According to MACE-MPA-0 (machine-learned potential), Mg2CdHg2Te5 [I-4m2] has a lowest optical phonon at the zone centre (negative if imaginary) of 23.44 cm⁻¹.

At the PBE+D3(BJ) level, PdAs2 [I4/mmm, No. 139] (under biaxial strain of +2.4% in the (001) plane) shows a lowest optical phonon at the zone centre (negative if imaginary) of 31.08 cm⁻¹.

At the PBEsol level, Ca3SbN [Pm-3m] (+2% uniaxial strain along [110], other dimensions held) shows a lowest optical phonon at the zone centre (negative if imaginary) of 96.69 cm⁻¹.

At the PBEsol level, GaAlAsSb [R3m, No. 160] (under biaxial strain of +0.8% in the (0001) plane) shows a lowest optical phonon at the zone centre (negative if imaginary) of 48.59 cm⁻¹.

At the PET-OMAD-S (machine-learned potential) level, Li2AuCl3 [P-3m1] shows a lowest optical phonon at the zone centre (negative if imaginary) of -84.20 cm⁻¹.

At the vdW-DF-cx level, ScAlN2 [R-3m] (+1% biaxial strain in the (11-20) plane) shows a lowest optical phonon at the zone centre (negative if imaginary) of 207.3 cm⁻¹.

According to MACE-MPA-0 (machine-learned potential), MgHg2ZnSe4 [Pmm2, No. 25] has a lowest optical phonon at the zone centre (negative if imaginary) of 13.42 cm⁻¹.

At the PBEsol level, InCl [Cmcm, No. 63] (+2.4% [010] uniaxial strain) shows a lowest optical phonon at the zone centre (negative if imaginary) of 25.68 cm⁻¹.

At the r2SCAN level, CaF2 [Fm-3m, No. 225] shows a lowest optical phonon at the zone centre (negative if imaginary) of 271.0 cm⁻¹.

Measurements on Mg2SiO4 (orthorhombic, Pnma) at ambient pressure find a refractive index of 1.65 (at 589 nm). According to PBEsol, α-Mg2SiO4 (pressurized to 4.5 GPa) has a lowest optical phonon at the zone centre (negative if imaginary) of 105.0 cm⁻¹, a mean electronic relative permittivity of 2.872 and a long-wavelength refractive index (mean over directions) of 1.695.

According to PBEsol, double perovskite Sr2GaTaO6 [Fm-3m, No. 225] (under biaxial strain of +1% in the (110) plane) has a lowest optical phonon at the zone centre (negative if imaginary) of -112.4 cm⁻¹, a mean electronic relative permittivity of 4.549 and a long-wavelength refractive index (mean over directions) of 2.133.

At the PBE+D3(BJ) level, Al4B4N4As3P [P-6m2] (+1.5% biaxial strain in the (0001) plane) shows a lowest optical phonon at the zone centre (negative if imaginary) of 46.65 cm⁻¹.

At the PBEsol level, Al2Ru [Fm-3m, No. 225] shows a lowest optical phonon at the zone centre (negative if imaginary) of 264.1 cm⁻¹.

At the PET-MAD-S 1.6+D3(BJ) (machine-learned potential) level, ordered Sc0.5In0.5N [R-3m, No. 166] (+1.2% [1-100] uniaxial strain) shows a lowest optical phonon at the zone centre (negative if imaginary) of 154.7 cm⁻¹.

At the PET-OMat-S (machine-learned potential) level, RuRhNi [P3m1] shows a lowest optical phonon at the zone centre (negative if imaginary) of 113.8 cm⁻¹.

At the PET-OMAD-S+D3(BJ) (machine-learned potential) level, Ga4TeSeS2 [P3m1, No. 156] shows a lowest optical phonon at the zone centre (negative if imaginary) of 23.10 cm⁻¹.

According to BLYP, WO3 [Pm-3m, No. 221] (under biaxial strain of -0.75% in the (001) plane) has a lowest optical phonon at the zone centre (negative if imaginary) of -302.7 cm⁻¹.

At the PBE level, Na3LiCl4 [P-43m] shows a lowest optical phonon at the zone centre (negative if imaginary) of 61.53 cm⁻¹, a mean electronic relative permittivity of 2.162, a long-wavelength refractive index (mean over directions) of 1.470 and a birefringence (extraordinary less ordinary index) of 0.000.

At the GFN1-xTB (tight binding) level, GeSi2 [P3m1, No. 156] shows a lowest optical phonon at the zone centre (negative if imaginary) of 63.17 cm⁻¹.

At the PBE level, a free-standing 2D crystal of AlHO2 shows a lowest optical phonon at the zone centre (negative if imaginary) of 127.6 cm⁻¹.

At the MACE-MPA-0 (machine-learned potential) level, VMnN [I-4m2, No. 119] shows a lowest optical phonon at the zone centre (negative if imaginary) of 118.1 cm⁻¹.

As measured, unstrained ZnS (F-43m) has an electronic permittivity of 5.13 and a refractive index of 2.34 (at 671 nm). According to PBEsol, zinc-blende ZnS [F-43m, No. 216] (+1.5% strain along the [111] axis, no transverse cell relaxation) has a lowest optical phonon at the zone centre (negative if imaginary) of 270.2 cm⁻¹, a mean electronic relative permittivity of 6.075 and a long-wavelength refractive index (mean over directions) of 2.465.

At the PBE+D3(BJ) level, LiCH3O3 [Pna21] (-1% biaxial strain in the (001) plane) shows a lowest optical phonon at the zone centre (negative if imaginary) of 51.12 cm⁻¹.

According to LDA, Na3NbSe4 [I-43m, No. 217] has a lowest optical phonon at the zone centre (negative if imaginary) of 80.06 cm⁻¹.

According to PET-MAD-S 1.6 (machine-learned potential), a free-standing 2D crystal of TiSiTe has a lowest optical phonon at the zone centre (negative if imaginary) of 69.42 cm⁻¹.

According to SevenNet-l3i5 (machine-learned potential), MgZn2O3 [I-4m2, No. 119] (under biaxial strain of +1.2% in the (001) plane) has a lowest optical phonon at the zone centre (negative if imaginary) of 120.8 cm⁻¹.

At the PBEsol level, Cd2ZnSeTe2 [P3m1, No. 156] (under biaxial strain of -0.75% in the (0001) plane) shows a lowest optical phonon at the zone centre (negative if imaginary) of 28.59 cm⁻¹.

At the PBEsol level, antiperovskite Cr3GaN [Pm-3m, No. 221] shows a lowest optical phonon at the zone centre (negative if imaginary) of 100.5 cm⁻¹.

At the PBEsol level, Ge3TiO8 [P2/m] shows a lowest optical phonon at the zone centre (negative if imaginary) of 102.6 cm⁻¹, a mean electronic relative permittivity of 5.189 and a long-wavelength refractive index (mean over directions) of 2.278.

According to r2SCAN, BaSi2 [P4132] (on the lattice of SrSi2) has a lowest optical phonon at the zone centre (negative if imaginary) of 67.29 cm⁻¹.

According to r2SCAN, anatase TiO2 ((100)-plane biaxial strain: -3%, cell clamped out of plane) has a lowest optical phonon at the zone centre (negative if imaginary) of 118.1 cm⁻¹.

According to PBE, NiPbC [F-43m, No. 216] has a lowest optical phonon at the zone centre (negative if imaginary) of -182.2 cm⁻¹.